With B1WC, we obtain for SiC (space group P3m1, No. 156) (-2% [1-100] uniaxial strain) a calculated minimum direct band gap of 3.853 eV and a median optical transition energy E_med of 8.738 eV. Experimentally, unstrained SiC (cubic, F-43m) has a smallest direct gap of 6.0 eV (300 K). With LAK, we obtain for RaPtCl6 (space group R-3m) (+1.5% biaxial strain in the (0001) plane) a calculated minimum direct band gap of 2.236 eV. Calculations on CaFeOTe (space group P21/m) (-2% biaxial strain in the (001) plane) with DFT (r2SCAN) yield an atomic volume of 19.8 Å³ per atom. Calculations on RuWMoO8 (space group Cm, No. 8) ((100) plane strained biaxially by +0.75%) with DFT-PBEsol yield a near-Fermi-level density of states (DOS, window half-width ≈ 0.4 eV) of 0.247 states/eV per atom, an elastic strain energy of 1.958 meV atom⁻¹ and an average in-plane stress (σxx + σyy)/2 (tensile > 0) of 3.512 GPa. Calculations on O'3-NaNiO2 (space group C2/m, No. 12) ((001) plane strained biaxially by +0.75%) with MACE-MPA-0 (machine-learned potential) yield an atomic volume of 10.4 Å³ per atom. Experiment gives unstrained NaNiO2 (C2/m) a volume of 9.98 Å³/atom (diffraction). With DFT-PBEsol, we obtain for PbCd4Se2Te3 (space group I-4m2, No. 119) a formation energy from the elements of -0.36 eV/atom. Calculations on V2InO6 (space group C2/m, No. 12) ((001) plane strained biaxially by +2.25%) with DFT (r2SCAN) yield a magnetic moment of 0.11 Bohr magnetons per atom. With WC, we obtain for MgAuSb (space group F-43m) (-2% biaxial strain in the (001) plane) a near-Fermi-level density of states (DOS, window half-width ≈ 0.2 eV) of 0.175 states/eV per atom and a mean Fermi speed of 6.993 10⁵ m/s.